[r2SCAN, harmonic] BeF2 in I41/a: lowest optical phonon at Γ (negative if imaginary) by r2SCAN = 35 cm⁻¹, highest phonon at Γ without the LO shift by r2SCAN = 925 cm⁻¹, lowest phonon among the waves that double the cell (negative if imaginary) by r2SCAN = 39 cm⁻¹, most imaginary phonon (negative, or 0 if there is none) by r2SCAN = 0 cm⁻¹, top of the phonon spectrum by r2SCAN = 980 cm⁻¹, mean phonon frequency by r2SCAN = 463 cm⁻¹
[spin-polarised G0W0@HSE06] Ni3HgSbO8 in R-3m, start: HSE06: margin from the conduction edge up to the lowest empty d level by G0W0 from HSE06 = 0.00 eV
[r2SCAN+rVV10] MnSi2Bi in C2/m: largest atomic moment = 2.01 μB, magnetisation = 0.00 T, size of the spin polarisation at Fermi level = 0.00 %, lead of parallel spins over the best other order = -27 meV per magnetic atom
[r2SCAN] MoK3N3 in Cmcm: formation energy = -0.5 eV per atom
[r2SCAN] HfMn3N in Pm-3m: formation energy = -0.3 eV per atom
[r2SCAN] RuFe in R-3m, (01-15) facet: surface energy = 2.6 J/m²
[r2SCAN] IrLi2TeSe5 in P212121: magnetic moment = 0.0 μB per atom
[r2SCAN+rVV10] Al4Si2C5 in R-3m: formation energy = 0.0 eV per atom
[r2SCAN] Fe2Pd3Ge3 in P63/mcm: magnetic moment = 0.0 μB per atom
[r2SCAN+U+rVV10] WMn2O7 in C2/c (remark: the magnetic order is undecided): largest atomic moment = 2.59 μB, magnetisation = 0.00 T, lead of parallel spins over the best other order = -4 meV per magnetic atom
[r2SCAN] GaCr2N in P63/mmc, (10-13) facet: work function = 4.6 eV
[r2SCAN+rVV10] MoNSeO7 in P21/c: formation energy = -1.1 eV per atom
[r2SCAN+rVV10] VSnO3F in Pca21: volume = 11 Å³ per atom
[r2SCAN] AlScCO in P63mc: volume = 12 Å³ per atom; vs lab value: AlScCO (R-3m): volume 11.55 Å³/atom (293 K, diffraction)
[r2SCAN+rVV10] Zn2Cu18O15 in I41/a: largest atomic moment = 0.59 μB, magnetisation = 0.00 T, lead of parallel spins over the best other order = -20 meV per magnetic atom
[r2SCAN+rVV10] 1T-TiSe2: barrier to sliding = 3.14 meV/Å², barrier to sliding, at the harder gap if there are two = 3.14 meV/Å²
[r2SCAN] Mo3ZnO7 in R3: bulk modulus = 147 GPa
[r2SCAN+U] TiScMnO5 in Pbam: formation energy = -3.0 eV per atom
[r2SCAN+rVV10] RhZnLa2Se6 in P-1: theoretical band gap = 0.5 eV
[r2SCAN] Sc4YN5 in P63/mmc: magnetic moment = 0.0 μB per atom
[r2SCANh] Ga2Ir2Th3 in Immm: magnetic moment = 0.0 μB per atom
[r2SCAN+rVV10] PO2 in Pmn21: volume = 12 Å³ per atom
[r2SCAN+rVV10] Pt3GeSe5 in Pm: magnetic moment = 0.0 μB per atom
[r2SCAN+rVV10] NiMg3Sb in Pbam: density = 4.18 g/cm³, energy above competing phases = 30 meV/atom, cohesive energy = 2.90 eV/atom, states at Fermi level = 0.43 per eV per atom